K2NiF4-type dicalcium silicate, (100) biaxial strain, ε = +1%; DFT-r2SCAN; mean atomic volume: 10.8 Å^3/atom; vs expt.: unstrained Ca2SiO4 (P21/c): volume 12.37 Å³/atom (diffraction)
KYSSe (space group R3m); HISS; incompressibility: 44 GPa
Ba$_{2}$Ca$_{2}$IBr$_{7}$ (space group Cm, #8); rev-vdW-DF2; enthalpy of formation: -2.31 eV per atom
CaLu2SbN (space group P4/mmm); DFT (LDA) (remark: doubtful: it includes the strain energy of another functional's geometry); enthalpy of formation: -1.17 eV per atom
VNi2Ag (space group P4/mmm); HISS; N(E) within ~0.2 eV of E$_{F}$: 0.543 states/eV per atom; ⟨v$_{F}$⟩: 5.340 10⁵ m/s
MgZn4Se5 (space group R-3m); mBEEF; N(E) within ~0.2 eV of E$_{F}$: 0.165 states/eV per atom
Mg$_{2}$SnSiN$_{4}$ (space group I$\bar{4}$2m, #121), uniaxial [100] strain of -4.5%, laterally clamped; DFT-r2SCAN; ε$_{s}$: 8.5
CsPtH$_{2}$ (space group Cmcm, #63); DFT-PBEsol; incompressibility: 19 GPa